First-principles data

## zincblende magnesium telluride
PBE+D3(BJ) results
volume: 33.7 A^3/atom
experiment: MgTe (P63mc): volume 32.42 Å³/atom (diffraction)

## beta-quartz silicon dioxide
PBE results
energy relative to the P6322 phase: 7.80 meV atom⁻¹

## ordered W$_{0.75}$Mo$_{0.25}$S$_2$ (P$\bar{6}$m2, hexagonal), at 8 GPa
GFN1-xTB (tight binding) results
volume: 15.5 A^3/atom

## YNiSb (F-43m)
PBEsol results
crystal density: 7.253 g/cm³
mean nearest-neighbor separation: 2.716 angstrom
unit-cell edge length a: 6.272 angstrom
mean distance between the yttrium site and the 4 closest atoms: 2.716 angstrom
experiment: a = 6.312 Å (diffraction)